Simulation summary

[DFT-r2SCAN] β-zinc pyrovanadate (remark: elastically unstable): elastic constant (C46) = -42.7 GPa
[DFT-r2SCAN] CuYCaSe2S (Cmcm): field gradient Vzz (S) = 4.52 ×10²¹ V/m², field gradient's asymmetry (S) = 0.75, quadrupole coupling size (S) = 7.59 MHz, highest NQR line (S) = 4.13 MHz
[r2SCAN+rVV10] C5H11ClN4O (P21): volume = 8.8 Å³/atom [observed: volume 9.14 Å³/atom (150 K, diffraction)]
[r2SCAN+rVV10] Sr3Y3MgSe8 (R-3m): formation energy = -2.13 eV/atom
[DFT-r2SCAN] Pu2TlO6 (P-31m): electron effective mass = 2.00 m_e
[DFT-r2SCAN] AlInN2 (Pmc21): distance to the next valence band = 0.15 eV
[DFT-r2SCAN] In4AuTi5 (P4/mmm): mean Bader charge (Ti) = 0.97 e, mean Bader charge (Au) = -1.42 e, mean Bader charge (In) = -0.86 e
[r2SCAN shifted to the HSE06 gap] KLaFe(CN)6 (potassium lanthanum hexacyanoferrate(II)) (P-31c): refractive index at long wavelengths = 1.73, electronic permittivity = 3.01, refractive index at 589 nm = 1.77, birefringence at long wavelengths = 0.013, birefringence at 589 nm = 0.013, Abbe number = 31
[DFT-r2SCAN] SrCo2Ge2 (I4/mmm): volume = 17.9 Å³/atom
[r2SCAN+rVV10 shifted to the HSE06 gap] C12H10Cl2N2 (P-1): refractive index at long wavelengths = 1.86, electronic permittivity = 3.46, refractive index at 589 nm = 1.93, birefringence at long wavelengths = 0.559, birefringence at 589 nm = 0.667, Abbe number = 16
[r2SCAN+rVV10] CeLa2Rb2S6 (C2/m): distance to the next valence band = 0.10 eV
[DFT-r2SCAN] GaPdRhZr (I-4m2): mean Bader basin volume (Zr) = 12.6 Å³, mean Bader basin volume (Rh) = 18.7 Å³, mean Bader basin volume (Pd) = 17.9 Å³, mean Bader basin volume (Ga) = 14.2 Å³
[r2SCAN+rVV10] C12H17ClN4O (P-1): electron mass (at 9° from [110]) = 12 m_e, electron mass (at 13° from [1−11]) = 42 m_e
[r2SCAN+rVV10] Rb3K2AuP2 (R-3m): volume = 31.2 Å³/atom
[r2SCAN+rVV10 shifted to the HSE06 gap] C13H14O3S2 (P21): onset of direct absorption at 1 per μm = 4.48 eV, calculated onset above band gap = 0.19 eV, onset of direct absorption at 10 per μm = 5.15 eV, direct absorption at 589 nm = 0.00 per μm, efficiency of an ideal solar cell 0.5 μm thick by direct absorption = 0.0 %
[r2SCAN+rVV10] C16H11MnN4O3 (P-1): volume = 9.9 Å³/atom